Computed values

Ni₈Co₁₅B₆ in Fm3̄m
functional: r²SCAN
mass density: 8.45 g/cm³
decomposition energy ΔEd (compound minus competing phases): 31 meV atom⁻¹
atomization energy per atom: 5.14 eV atom⁻¹
density of states at the Fermi level: 0.51 per eV per atom

Au(100)|MgO|NiO|MgO at +0.6% strain
functional: VASP (PBE+U)
workfunction: 3.57 eV
ordering energy ΔE: 56.1 meV
W_sep: 0.401 J m⁻²

hexagonal La₂O₂S
functional: r²SCAN
mass density: 5.72 g/cm³
decomposition energy ΔEd (compound minus competing phases): -121 meV atom⁻¹
atomization energy per atom: 6.76 eV atom⁻¹
measured: density 5.87 g/cm³ (293 K)

(111)-oriented ZnPt₂Ni surface in P4/mmm
functional: PBE
E_vac − EF: 5.07 eV

Cu₄Cs₂O₃ in C2/m
functional: HSE06
computed energy band gap: 2.19 eV

Cu/Cu(100) at 300 K and 0.02 ML/s
functional: PBE barriers and bonds in kinetic Monte Carlo
log₁₀(N_isl/cm⁻²): 12.77
exposed seed area fraction after 1 ML of deposition: 10.1 %

YAH (AlYO₃)
functional: r²SCAN
mass density: 4.63 g/cm³
decomposition energy ΔEd (compound minus competing phases): 113 meV atom⁻¹
atomization energy per atom: 6.77 eV atom⁻¹
measured: AlYO3 (orthorhombic perovskite, Pnma): density 5.35 g/cm³

CsSb₄O₆I in P6/mmm
functional: HSE06+D3
formation energy per atom: -1.34 eV atom⁻¹

C-face 3C-SiC(111) terminated with 2/3 ML CN and 1/3 ML As under −2.3% strain
functional: our DFT code (r2SCAN)
E_vac − E_VBM: 9.94 eV
electron affinity χs: 8.40 eV

(100)-oriented FePrSi₃ surface in I4mm, NM calculation
functional: r²SCAN
E_surf: 1.42 J m⁻²

(001)-oriented Pd₈P surface in Pnma
functional: r²SCAN
E_vac − EF: 4.72 eV

CN|Si2|H at +2.5% strain with 15×10¹² electrons per cm²
functional: our DFT code (LDA, rigid bands)
energy-gap Stark shift: 13 meV
gate bias: -2.44 V
capacitance-equivalent thickness (CET): 1.75 nm

tantalum-doped WS₂ containing 5 mol% MoS₂, with a dopant concentration of 10^20.6 cm⁻³, after growth in 10^−4 bar of hydrogen at 800 °C and anion share 0.7 followed by annealing at 675 °C
functional: VASP (PBEsol)
remark: hydrogen from H2 or its compound with the anion, whichever gives it the lower chemical potential
log₁₀ of the valence-band hole concentration in cm⁻³: 20.60
acceptor level EA: 0.109 eV
supersaturation Δμ: -0.147 eV

2-nm TiN containing Sc-doped Σ5(210) grain boundaries
functional: our DFT code (PBE) with saddles
log10 of the time-to-failure (TTF) in h: 2.78
copper solution energy E_sol: 0.803 eV
energy barrier for Cu migration: 0.928 eV
grain boundary formation energy: 1.66 J m⁻²

(110)-oriented AgPdLu₂ surface in Fm3̄m
functional: RPBE
remark: relaxed again to a volume 9% larger than its try's
DFT-RPBE adsorption energy E_ads of O: -2.31 eV

Ba₃NPo in Pm3̄m
functional: r2SCAN+rVV10
formation energy per atom: -1.04 eV atom⁻¹

NaTl2F4 in C2/m
functional: HSE06
computed smallest direct band-gap energy Eg,dir: 3.94 eV

Ge₂SeS in P2₁/m
functional: rev-vdW-DF2
total magnetic moment per atom: 0.00 μB/atom

ZnCuS₂ in P3m1
functional: r²SCAN
formation energy per atom: -0.62 eV atom⁻¹

AlTlS₂ in C2/c
functional: HSE06
formation energy per atom: -0.98 eV atom⁻¹

Pt₂Mg in Fd3̄m
functional: LDA
computed energy band gap: 0.00 eV

(110)-oriented TlAuY surface in F4̄3m
functional: r²SCAN
E_vac − EF: 3.77 eV

(100)-oriented rock salt ThAs surface
functional: r2SCAN+rVV10
E_surf: 1.04 J m⁻²

PtBa in P6₃/mmc
functional: r²SCAN
cell volume per atom: 30.5 Å^3/atom
measured: volume 30.01 Å³/atom (293 K, diffraction)